Calculated properties

formula	symmetry	case	functional	remark	result	experiment
CrIr<sub>3</sub>	Pm-3m, no. 221	under biaxial strain of +1.5% in the (110) plane	DFT (PBEsol)	-	electronic density of states near the Fermi level (within about 0.2 eV) 0.733 states/eV per atom; average Fermi velocity 5.506 10⁵ m/s; spin polarization P close to the Fermi level 41.25 %; maximum local spin moment 1.704 μ_B; elastic strain energy 14.39 meV per atom; mean in-plane stress σ<sub>∥</sub> (positive = tensile) 11.04 GPa	-
TiSi<sub>3</sub>C<sub>4</sub>	P3m1, no. 156	-	PET-OMAD-S (machine-learned potential)	-	volume per atom 11 Å³ per atom	-
CoCu<sub>5</sub>	P4/mmm, no. 123	-	r2SCAN meta-GGA	-	a-axis length 2.489 Å; lattice parameter c 11.01 Å; crystal density 9.169 g/cm^3; mean nearest-neighbour (NN) spacing 2.489 Å; minimum first-shell coordination distance d<sub>min</sub> of Co 2.489 Å; d<sub>max</sub> from Co to its first coordination shell 2.550 Å	-
L12 FePd<sub>3</sub>	Pm-3m, no. 221	external pressure of 5 GPa	MS-PBEl	-	net spin moment 1.1 Bohr magnetons per atom	FePd3 (Cu3Au type (L1_2), Pm-3m) at ambient pressure: saturation moment per atom 0.975 μB
Na<sub>2</sub>CdGeTe<sub>2</sub>Se<sub>2</sub>	C2, no. 5	-	r2SCAN meta-GGA	-	CBM effective mass 0.18 mₑ	-
VGaF<sub>6</sub>	R-3, no. 148	under biaxial strain of +1.5% in the (0001) plane	HSE12s	-	computed energy band gap 5.0 eV	-
zinc-blende boron nitride	-	shear strain of +4.5% between the [110] and [001] directions	CHGNet 0.3.0+D3(BJ) (machine-learned potential)	without LO-TO splitting	highest phonon wavenumber at q = 0 (without LO–TO splitting) 818 cm-1	unstrained BN (zinc blende (cubic), F-43m): highest zone-centre phonon 1056 cm⁻¹ (Raman scattering)
GeSi<sub>3</sub>	Pmn2<sub>1</sub>, no. 31	-	r2SCAN meta-GGA	-	frequency of the lowest Γ-point optical mode (negative values denote imaginary frequencies) 106.1 cm-1; average lattice thermal conductivity at 300 K 63.75 W/mK; isotopically pure lattice thermal conductivity κ<sub>pure</sub> at 300 K, averaged over x, y and z 70.89 W/mK	Si0.75Ge0.25 (alloy, amorphous): thermal conductivity 0.76 W/(m K) (298 K, sputtered film, out-of-plane)
NiGaSn	F-43m, no. 216	-	PBEsol+DMFT	-	largest persistent d-electron local moment in the paramagnet 0.024 μ_B; largest equal-time local magnetic moment of any d shell 0.953 μ_B; QP mass enhancement 1.084	-
Rb<sub>2</sub>AgRhH<sub>6</sub>	P-3m1, no. 164	(0001) in-plane biaxial strain of -4.5%, no out-of-plane cell relaxation	r2SCAN meta-GGA	-	elastic strain energy 10.85 meV per atom; mean in-plane stress σ<sub>∥</sub> (positive = tensile) -2.629 GPa	-
V<sub>3</sub>WSi<sub>2</sub>C<sub>2</sub>	P3m1, no. 156	in the unit cell of V<sub>3</sub>WAl<sub>2</sub>C<sub>2</sub>	HSE06 hybrid DFT	-	electronic density of states near the Fermi level (within about 0.2 eV) 0.622 states/eV per atom	-
Si<sub>2</sub>SSe<sub>3</sub>	Cm, no. 8	-	r2SCAN+D3(BJ)	-	directional harmonic mean hole mass ⟨1/m<sub>h</sub>*⟩⁻¹ 1.453 mₑ	-